rhombohedral perovskite praseodymium orthoaluminate by DFT-HSE06 (remark: 4f levels left out) → calculated VBM–CBM gap 5.49 eV
ordered Ga0.5Al1.5Te3 in P1, no. 1 by r2SCAN+rVV10 → average volume per atom 31.8 Å3/atom
CdAl12Sn5O24 in Pm by r2SCANh → average volume per atom 13.8 Å3/atom
SmNiGe in Pnma, (101) surface by DFT-r2SCAN (remark: on (101), C next to Sm, H to Ni and Sm) → r2SCAN energy of CH4 fragments coadsorbed on neighboring sites 0.09 eV
Sn2Ge2O7 in P-1, no. 2 by DFT-r2SCAN → compression modulus 84 GPa
Ca5Bi2O2 in Imma by DFT-HSE06 → calculated minimum direct band gap 1.63 eV
Ni6Ge6P in Pmn21 by DFT-r2SCAN → enthalpy of formation -0.24 eV atom⁻¹
YIn15N16 in I-43m, no. 217 by r2SCAN+rVV10 → calculated VBM–CBM gap 0.19 eV
ScMn6Sn6 in P6/mmm, no. 191 by DFT-r2SCAN (remark: the magnetic order is undecided) → max. atomic moment 3.57 μ_B, magnetization 0.00 T, absolute spin polarisation at the Fermi level 0.00 %, energy gain of the FM state over the most stable alternative spin configuration -3 meV per magnetic atom [measured: ordered moment = 2.19 μB (for Mn, 2 K, neutron diffraction)]
Zr2SiAs in P63/mmc, no. 194 by DFT-r2SCAN → ρ_calc 5.77 g cm⁻³, decomposition energy ΔEd (compound minus competing phases) 176 meV atom⁻¹, cohesive energy Ec 5.70 eV atom⁻¹, Fermi-level density of states 0.50 per eV per atom
Cu3TaSe2S2 in Cmm2, no. 35 by DFT-r2SCAN → average volume per atom 21.7 Å3/atom
Ni2Pt in P2/m, no. 10 by DFT-r2SCAN → average volume per atom 12.4 Å3/atom
Ti2TaAu2N2 in P63/mmc by DFT-r2SCAN → average volume per atom 13.2 Å3/atom
BiV3O9 in C2221 by r2SCAN+rVV10 → shear modulus G 14 GPa, E 37 GPa
Ba4GeO in I4mm, no. 107 by DFT-r2SCAN → net magnetic moment μ 0.00 μB/atom
Ti9N7 in C2/m by DFT-r2SCAN → enthalpy of formation -1.77 eV atom⁻¹